DFT results

Crystal  Space group  Case  Functional  Computed smallest valence-to-conduction band gap at the same k-point [eV]  experimental value
zirconium(IV) oxide  P42/nmc  (1 0 0) surface, 9.0 Å film  HSE06@PBE  4.902  ZrO2 (tetragonal, P42/nmc): smallest direct gap 5.87 eV (film, nanostructure, 5 nm layers in Al2O3 nanolaminate, Al2O3 absorption subtracted, optical transmission and reflection)
Na4SSe  P4/mmm  (101) surface, 3.8 Å film  DFT-PBEsol  2.185  -
β-NaS  P63/mmc  (11-20) surface, 8.9 Å film  DFT-PBE  1.464  -
In2GaAs3  P3m1  (11-20) surface, 8.4 Å film  HSEsol  1.596  -
Cd2AsCl  P3m1  (11-20) surface, 4.4 Å film  hybrid DFT (HSE06)  2.868  -
zinc-blende tin monocarbide  F-43m  (1 1 0) surface, 5.4 Å film, hydrogen-capped  HSE06@PBE  3.293  -
ordered Ga0.6Al0.4As  Imm2  -  PBE0@PBE  1.983  Ga0.6Al0.4As (alloy, F-43m): band gap 1.92 eV (film, 296 K, band-edge photoluminescence peak energy, composition by AES)
LiLaTiO4  P4/nmm  (100) surface, 5.6 Å film  HSE06+D3(BJ)-ATM  3.494  -
RbKS3  Cmc21  -  HSE06@PBE  2.452  -
ordered Ge0.25Si0.75  P3m1  (11-20) surface, 3.9 Å film, hydrogen-capped  DFT-PBEsol  3.083  -
Rh2S3  R-3c  -  DFT-PBE  0.658  Rh2S3 (orthorhombic, Pbcn): band gap 0.8 eV (thermal gap)
stannic selenide  P6222  -  hybrid DFT (HSE06)  0.890  SnSe2 (CdI2 type (C6), P-3m1): smallest direct gap 1.62 eV (direct transition, optical absorption)
plumbous iodide  P42/mnm  (0 0 1) surface, 11.8 Å film  HSE06@PBE  2.587  bulk PbI2 (hexagonal, P-3m1): band gap 2.32 eV (298 K)
CaTlScN2  R3m  (11-20) surface, 5.1 Å film  GLLB-SC  2.536  -
β-gallium monoselenide  P63/mmc  -  HSE06@PBE  1.599  smallest direct gap 1.97 eV (powder, diffuse reflectance)
ordered Sn0.5Si0.5O2  Cmmm  -  PBE0@PBE  5.151  -
GeHfO4  Cmmm  (1 0 0) surface, 6.6 Å film  HSE06@PBE  3.252  -
PbHgTe2  R3m  2D sheet, 2 layers  HSE06@PBE  0.946  -
ordered PtS0.4Se1.6  C2/m  2D sheet, 2 layers  PBE+D3(BJ)  0.367  -
TeSe  C2  -  HSE06@PBE  0.515  Se0.5Te0.5 (alloy, P3121): optical gap 0.75 eV (approximate, nominal composition, optical absorption)
ordered Cd0.8Hg0.2Te  I-4  (1 0 0) surface, 5.1 Å film  PBE0@PBE  3.123  bulk Cd0.8Hg0.2Te (alloy, F-43m): band gap 1.05 eV (300 K, optical transmission)
MgO  Fm-3m  (001) surface, 6.3 Å film  rSCAN  4.119  bulk MgO (rocksalt, Fm-3m): band gap 7.77 eV (300 K)
HfSnS2Se2  Pm  -  hybrid DFT (HSE06)  1.250  -
Sb2Se2Te  R3m  2D sheet, 1 layer  hybrid DFT (HSE06)  1.290  -